r2SCAN+rVV10 predicts that KInCl2 (P4/mmm) has a calculated E_g of 1.75 eV.

r2SCAN predicts that AgCo4Se8 (F-43m) has an electric field gradient (EFG) V_zz at silver nuclei of 0.00 ×10²¹ V/m², an electric field gradient (EFG) V_zz at cobalt nuclei of -0.14 ×10²¹ V/m², an EFG asymmetry parameter η at the Co site of 0.00, an abs(C_Q) for Co of 1.45 MHz and a Co NQR frequency ν_NQR (highest line) of 0.310 MHz.

r2SCAN+rVV10 predicts that Cs2Se2Cl (C2/m) has a selenium 4p density of states at the Fermi energy per eV per selenium atom of 0.040 and a chlorine 3p density of states at the Fermi energy per eV per chlorine atom of 0.00.

r2SCAN gives Pd8SiBi2 (C2/m) an electric field gradient (EFG) V_zz at silicon nuclei of 4.10 ×10²¹ V/m², an EFG asymmetry parameter η at the Si site of 0.14, an electric field gradient (EFG) V_zz at bismuth nuclei of -22.1 ×10²¹ V/m², an EFG asymmetry parameter η at the Bi site of 0.40, an abs(C_Q) for Bi of 226 MHz and a Bi NQR frequency ν_NQR (highest line) of 37.1 MHz.

r2SCAN gives Cd3BeS4 (I-42m) a r2SCAN gap without SOC of 2.15 eV.

r2SCAN gives Co5ZnGe3 (P6_3/mcm) a magnetic moment of 0.50 μ_B/atom.

Experimentally, LiScSi2O6 (C2/c) has a volume of 11.02 Å³/atom (diffraction). r2SCAN predicts that LiScSi2O6 (P2_1/c) has a mean atomic volume of 11.0 Å3/atom.

r2SCAN predicts that LaYPd4Ga2 (Pmc21) has a minimum palladium–gallium bond distance d_min of 2.55 Å, a minimum yttrium–palladium bond distance d_min of 2.99 Å and a minimum lanthanum–gallium bond distance d_min of 3.07 Å.

r2SCAN+rVV10 shifted to the HSE06 gap predicts that RbHg2TcBr8 (P-1) has a refractive index at 589 nm in a direction 4° from the a axis of 1.39, an index of refraction at 589 nm for light polarized almost perpendicular to the ac-plane of 2.19 and an index of refraction at 589 nm almost perpendicular to the ab-plane of 2.52.

r2SCAN gives NbPt4Zn3 (P4/mmm) (remark: metallic, and in good metals electrons carry most of the heat) a B/G of 2.49, a longitudinal wave velocity of 4.58 km/s, a transverse elastic wave velocity v_t of 2.34 km/s, an average sound velocity of 2.62 km/s, a T_Debye of 319 K and a lower limit of lattice thermal conductivity of 0.86 W m-1 K-1.

r2SCAN predicts that Pd8Sb2S (C2/m) has a resistivity × MFP, worst axis of 35.7 ×10⁻¹⁶ Ω m².

r2SCAN gives YCu3Pd4O12 (Im-3) a magnetic moment of 0.16 μ_B/atom.